| compound | space group | system | theory | remark | result | lab value |
|---|---|---|---|---|---|---|
| Cu2AgSn2 | P-3m1 | - | r²SCAN | - | formation enthalpy 0.10 eV atom⁻¹ | - |
| MgO2 | Pa-3 | - | evGW0@PBEsol | - | calculated energy gap 8.01 eV | MgO2 (Pa-3): optical gap = 4.41 eV (nanostructure, UV-Vis absorption) |
| Zn4Cu2Cd | I4/mmm, No. 139 | - | GGA-PBEsol | - | atomic volume 14.3 Å³ per atom | - |
| Ti4Mo4C3N | I4mm | - | GGA-PBEsol | - | calculated energy gap 0.00 eV | - |
| AuGeSeS2 | C2/m, No. 12 | - | optB88-vdW | - | formation enthalpy -0.20 eV atom⁻¹ | - |
| ZnPd2Cu | Fm-3m | - | MACE-MPA-0 (machine-learned potential) | without LO-TO splitting | highest phonon wavenumber at q = 0 (without LO–TO splitting) 185 1/cm | - |
| Sc6Se3Te2O | C2/m, No. 12 | - | HSE | - | atomic volume 20.5 Å³ per atom | - |
| Al3Ga3As2Sb4 | P3m1, No. 156 | - | PET-MAD-S 1.6 (machine-learned potential) | - | formation enthalpy -0.28 eV atom⁻¹ | - |
| PtAlS2 | R-3m, No. 166 | - | r²SCAN | - | electronic DOS in a window of about ±0.2 eV centered on the Fermi energy 0.431 states/eV per atom; mean magnitude of the group velocity on the Fermi surface 4.356 10⁵ m/s; polarization-averaged intraband plasma energy 3.757 eV; Drude ħω_p (ab-plane component) 4.250 eV; unscreened plasma frequency along c 2.494 eV; directionally averaged resistivity–mean free path product 18.28 10⁻¹⁶ Ω m² | - |
| ordered Si0.5Ge0.25Sn0.25 | Cm, No. 8 | - | BEEF-vdW | without LO-TO splitting | highest phonon wavenumber at q = 0 (without LO–TO splitting) 406 1/cm | - |
| GaSb3Se4Te2 | R3m, No. 160 | +0.8% equibiaxial strain in (0001) | rVV10 | - | lowest Γ-point phonon frequency excluding acoustic modes (imaginary reported as negative) -27.14 1/cm | - |
| NaAg2ScCl6 | R-3 | +2% uniaxial strain along [1-100] | GGA-PBEsol | - | lowest Γ-point phonon frequency excluding acoustic modes (imaginary reported as negative) 35.86 1/cm; average high-frequency dielectric constant 3.877; n∞ (orientational average) 1.969 | - |